Q: What does GLLB-SC give for wurtzite-stannite CdCu2SiSe4 (under uniaxial strain of +2% in the [100] direction, other dimensions fixed)?
A: The calculated lowest direct band-gap energy E_dir is 1.457 eV.

Q: What does OFR2 give for AlNiCoTi [Pmmm]?
A: The electronic DOS in a window of about ±0.2 eV centered on the Fermi energy is 0.805 states/eV per atom and the Fermi velocity averaged over the Fermi surface is 3.216 10⁵ m/s.

Q: What does r2SCAN meta-GGA give for MgCd2S3 [P3m1]?
A: The lowest zone-centre optic mode frequency (negative when imaginary) is 28.30 1/cm.

Task: estimate the HSE06 hybrid DFT result for Zn4SnSe4Te [R3m].
Answer: calculated lowest direct band-gap energy E_dir 1.574 eV

Task: estimate the r2SCAN meta-GGA result for NbTaHfC3 [P3m1] (biaxial ε∥ = +2.4%, (11-20) plane).
Answer: electron-phonon coupling strength λ 0.810 and electron mean free path at 300 K 3.885 nm

Task: estimate the DFT-LDA result for Al3MoTi2 [Cmmm].
Answer: volume per atom 15.0 Å³ per atom

Q: What does HISS give for Mo2W [P4/mmm]?
A: The electronic DOS in a window of about ±0.2 eV centered on the Fermi energy is 0.354 states/eV per atom.

Task: estimate the HSE06+D3 result for AlBr2 [C2/m] (constrained to the GaBr2 lattice).
Answer: lowest zone-centre optic mode frequency (negative when imaginary) 27.34 1/cm

Task: estimate the HSE06+D3(BJ) result for NbSSe [P3m1].
Answer: electronic DOS in a window of about ±0.4 eV centered on the Fermi energy 0.596 states/eV per atom

Q: What does RS-DDH give for AlGa2P2As [I-4m2]?
A: The calculated band-gap energy is 2.02 eV.

Q: What does GGA-PBEsol give for IrV2C [R3m] (uniaxial strain ε = +0.5% along [11-20])?
A: The electronic DOS in a window of about ±0.2 eV centered on the Fermi energy is 0.586 states/eV per atom, the Fermi velocity averaged over the Fermi surface is 3.063 10⁵ m/s, the E_strain is 0.393 meV per atom and the uniaxial stress σ (positive in tension) is 2.084 GPa.

Q: What does r2SCAN meta-GGA give for NiRhMo2 [Pmmm]?
A: The volume per atom is 13.8 Å³ per atom.

Task: estimate the MS-B86bl result for Ca5SrSe6 [C2/m].
Answer: volume per atom 28.0 Å³ per atom

Q: What does GGA-PBEsol give for VCu3S3Te [R3m]?
A: The heat of formation is -0.53 eV atom⁻¹.

Task: estimate the r2SCAN meta-GGA result for PdPtAgAl [I4/mmm] (on the lattice of PdPtAgGa).
Answer: avg. NN distance rNN 2.650 Å and average distance from the Al site to its 12 nearest neighbors 2.693 Å

Q: What does r2SCAN+rVV10+SOC give for SbAs3S2Se4 [Cm] (remark: doubtful: the cell and its end members may not have kept one structure)?
A: The enthalpy of mixing ΔH_mix from the R-3m end members Sb2SSe2 and As2SSe2 is 4.329 meV per atom.

Q: What does GGA-PBEsol give for GaCuC4P3N [R3m] (remark: doubtful: it relaxed to a cell whose proportions differ from the given one's by over 8%)?
A: The polycrystalline P-wave velocity is 3.154 km/s, the polycrystalline transverse sound velocity is 1.393 km/s and the θD^el is 161.2 K.

Task: estimate the GGA-PBEsol result for HgZn3Se4 [Amm2].
Answer: calculated lowest direct band-gap energy E_dir 0.363 eV

Task: estimate the vdW-DF3-opt2 result for ordered BeCdS1.5Te0.5 [R3m].
Answer: hole effective mass mh* harmonically averaged over directions 0.358 m_e

Task: estimate the GW (G₀W₀@r2SCAN) result for AlB4N5 [I-4m2] (uniaxial strain ε = -2% along [110]).
Answer: calculated lowest direct band-gap energy E_dir 5.297 eV

Q: What does MACE-MPA-0 (machine-learned potential) give for V3Ti3C5N [P4/mmm]?
A: The bulk modulus K is 299 GPa.

Q: What does r2SCAN meta-GGA give for AlCaGeH [P3m1]?
A: The heat of formation is -0.55 eV atom⁻¹.

Q: What does B1WC give for cinnabar-type CdTe?
A: The volume per atom is 30.1 Å³ per atom.
As measured, CdTe (F-43m) has a volume of 34.01 Å³/atom (diffraction).

Q: What does r2SCAN+rVV10 give for AgCr2BiCl8 [I422] (remark: not the ground state)?
A: The heat of formation is -1.19 eV atom⁻¹.

Q: What does PET-OMAD-S (machine-learned potential) give for ordered NaAl0.5Ga0.5S2 [I-4]?
A: The elastic modulus C44 is 20.81 GPa, the VRH Poisson's ratio is 0.327, the polycrystalline P-wave velocity is 4.579 km/s, the polycrystalline transverse sound velocity is 2.324 km/s and the θD^el is 275.1 K.

Q: What does TM give for ReTe2 [P6_3/mmc]?
A: The electronic DOS in a window of about ±0.2 eV centered on the Fermi energy is 0.781 states/eV per atom.

Q: What does GGA-PBEsol give for Li3H3N2 [Pm] (remark: without LO-TO splitting)?
A: The maximum zone-center phonon frequency (no LO-TO splitting) is 3354 1/cm.

Task: estimate the r2SCAN meta-GGA result for TaSr2RbO5 [Immm] (remark: without LO-TO splitting).
Answer: maximum zone-center phonon frequency (no LO-TO splitting) 708 1/cm

Q: What does GGA-PBEsol give for Co4GeSi [P4/mmm]?
A: The calculated band-gap energy is 0.00 eV.

Task: estimate the PBEsol+SOC result for Ce2O2Te [P-3m1].
Answer: net spin moment 0.38 μ_B/atom

Task: estimate the GGA-PBEsol result for MnP-type PdSi [Pnma].
Answer: electronic DOS in a window of about ±0.2 eV centered on the Fermi energy 0.276 states/eV per atom

Task: estimate the PET-MAD-S 1.6 (machine-learned potential) result for W5Nb3 [P-4m2].
Answer: elastic modulus C44 78.57 GPa, VRH Poisson's ratio 0.294, polycrystalline P-wave velocity 4.790 km/s, polycrystalline transverse sound velocity 2.585 km/s and θD^el 334.2 K